{"formula": "trigonal Hf₈C₃N₃S₂", "sg": "P3̄m1, No. 164", "case": "point defect V_Hf⁰ (next to 6 N), 48-atom supercell", "xc": "r2SCAN", "mean density of states in a window of roughly ±0.4 eV centred on E_F [states/eV per atom]": 0.241}
{"formula": "rhombohedral magnesium iodide", "sg": "R3̄m, No. 166", "case": "atomically thin sheet, 2L", "xc": "HISS", "ionization potential (IP) [eV]": 7.42}
{"formula": "WCr", "case": "thin film exposing the (001) face, thickness ≈ 12 Å", "xc": "PBEsol", "a-axis lattice constant [Å]": 3.005, "⟨d_NN⟩ [Å]": 2.528, "thickness between the outermost atoms [Å]": 10.06}
{"formula": "monoclinic Pb₇S₃SeTe₃", "sg": "Cm, No. 8", "case": "point defect Bi_Pb (site 4 of 7), on 1 of 21 sublattice sites", "xc": "r2SCAN", "ΔE_sub [eV]": 1.34}
{"formula": "(110) tetragonal PdNi₄ surface", "sg": "I4/mmm, No. 139", "case": "9.0-Å-thick slab", "xc": "PBEsol", "magnetic moment per atom [μB/atom]": 0.63}
{"formula": "rhombohedral CaCu₃S₃", "sg": "R3̄, No. 148", "case": "point defect Mg_Ca, on 1 of 4 sublattice sites", "xc": "r²SCAN+SOC", "mean density of states in a window of roughly ±0.4 eV centred on E_F [states/eV per atom]": 0.639}
{"formula": "WIr", "sg": "P4/mmm", "case": "(110) surface, 9.7 Å film", "xc": "GAM", "theoretical bandgap energy [eV]": 0.00}
{"formula": "rhombohedral Cs₂K₂HgSb₂", "sg": "R3̄m, No. 166", "xc": "PBEsol+D3(BJ)", "remark": "doubtful: it includes the strain energy of another functional's geometry", "formation energy [eV/atom]": -0.39}
{"formula": "tetragonal Ca₂ScPt₇P₃", "sg": "I4̄m2, No. 119", "xc": "r²SCAN+D3(BJ)-ATM", "mean density of states in a window of roughly ±0.4 eV centred on E_F [states/eV per atom]": 0.303}
{"formula": "BeOsSi", "sg": "I4mm", "xc": "PBEsol+SOC", "hole eff. mass (directional harmonic avg.) [m_0]": 0.306}
{"formula": "hexagonal ordered Li₃As₀.₅Sb₀.₅", "sg": "P6̄m2, No. 187", "xc": "HSE06", "theoretical maximum gap around the Fermi energy [eV]": 0.891, "theoretical E_LUMO − E_HOMO [eV]": 0.891}
{"formula": "CuCoO₂ delafossite", "xc": "PBEsol", "volume per atom [Å³/atom]": 9.7, "measured": "volume 10.05 Å³/atom (diffraction)"}
{"formula": "(110) orthorhombic ordered TiGe₀.₅Si₁.₅ surface", "sg": "Pmm2, No. 25", "case": "4.5-Å-thick slab", "xc": "r²SCAN+D3(BJ)+SOC", "specific surface energy [J/m²]": 1.60}
{"formula": "Rb2NaCrF6", "sg": "Fm-3m", "case": "Sr substituting for Rb, 1 in 6", "xc": "r2SCAN", "M_tot per cell [Bohr magnetons]": 10, "largest atomic spin magnetic moment [Bohr magnetons]": 2.956}
{"formula": "rhombohedral Ba₃Ca₃As₄P₂", "sg": "R32, No. 155", "xc": "r²SCAN+rVV10", "electron band mass [m_0]": 0.25}
{"formula": "tetragonal WCoNi₂", "sg": "I4/mmm, No. 139", "xc": "r2SCAN", "mean density of states in a window of roughly ±0.4 eV centred on E_F [states/eV per atom]": 0.912}
{"formula": "stannite Ag₂CdGeSe₄", "sg": "I4̄2m, No. 121", "xc": "PET-OMAD-S (machine-learned potential)", "bulk elastic modulus [GPa]": 54}
{"formula": "rhombohedral CaTiSb₂", "sg": "R3̄m, No. 166", "xc": "PBEsol", "mean density of states in a window of roughly ±0.4 eV centred on E_F [states/eV per atom]": 0.485}
{"formula": "Zr2WSi2", "sg": "P4/mbm", "case": "(100) surface, 13.3 Å film", "xc": "r2SCAN", "mean density of states in a window of roughly ±0.2 eV centred on E_F [states/eV per atom]": 0.645}
{"formula": "hexagonal Zn₃S₂Se", "sg": "P6₃mc, No. 186", "case": "point defect P_S (site 1 of 2), on 1 of 16 sublattice sites", "xc": "r²SCAN+SOC", "remark": "doubtful: it includes the strain energy of another functional's geometry", "ΔE_sub [eV]": 2.45}
{"formula": "(010) monoclinic ordered MgGe₀.₅Si₀.₅O₃ surface", "sg": "P2₁/c, No. 14", "case": "5.0-Å-thick slab", "xc": "MS0", "ionization potential (IP) [eV]": 6.23}
{"formula": "hexagonal Rh₆B₂Sn₃Bi₂", "sg": "P6̄2m, No. 189", "case": "point defect V_B⁰ (site 2 of 2), 26-atom cell, μ_i = μ_i(pure element)", "xc": "PET-OMat-S (machine-learned potential)", "E_f [eV]": 1.50}
{"formula": "Zr2Zn3Ga3", "sg": "Pmmm", "case": "neutral Ga vacancy (next to 2 Ga, 6 Zn and 4 Zr), 32-atom cell, from the pure elements", "xc": "r2SCAN", "E_f [eV]": 2.06}
{"formula": "La2PtSe", "sg": "R-3m", "xc": "PBEsol", "bulk elastic modulus [GPa]": 71}
{"formula": "FeCoB", "sg": "Ima2", "xc": "MS-PBEl", "remark": "doubtful: it includes the strain energy of another functional's geometry", "energy relative to the composition-weighted average of Fe₂B and Co₂B in their I4/mcm forms [meV per atom]": -14.64}
{"formula": "(110) monoclinic KCuH₂ surface", "sg": "C2/m, No. 12", "case": "16.6-Å-thick slab", "xc": "HISS", "ionization potential (IP) [eV]": 3.97}
{"formula": "rhombohedral magnesium cyanamide", "sg": "R3̄m, No. 166", "case": "point defect Ca_Mg, on 1 of 16 sublattice sites", "xc": "r2SCAN", "ΔE_sub [eV]": -0.73}
{"formula": "(010) orthorhombic La₅AuSn₂ surface", "sg": "Pbam, No. 55", "case": "12.8-Å-thick slab", "xc": "r2SCAN", "mean density of states in a window of roughly ±0.2 eV centred on E_F [states/eV per atom]": 0.696}
{"formula": "tetragonal ordered W₀.₅Mo₀.₅Ge₀.₅Si₁.₅", "sg": "P4mm, No. 99", "case": "point defect Ga_Si (next to 4 Ge, 1 Mo, 1 Si and 4 W), on 1 of 12 sublattice sites", "xc": "LDA", "remark": "doubtful: it includes the strain energy of another functional's geometry", "ΔE_sub [eV]": 0.46}
{"formula": "orthorhombic Si₅C", "sg": "Cmc2₁, No. 36", "case": "point defect Fᵢ⁰, supercell size: 60 atoms, chemical potential limit: C-rich", "xc": "LDA", "remark": "doubtful: it includes the strain energy of another functional's geometry", "E_f [eV]": -3.54}
{"formula": "(100) tetragonal Rb₂AgAuH₆ surface", "sg": "I4/mmm, No. 139", "case": "5.8-Å-thick slab", "xc": "LDA", "ionization potential (IP) [eV]": 5.11}
{"formula": "trigonal BaSrMgH₆", "sg": "P3m1, No. 156", "xc": "PBEsol", "total (electronic + ionic) dielectric constant": 16.4}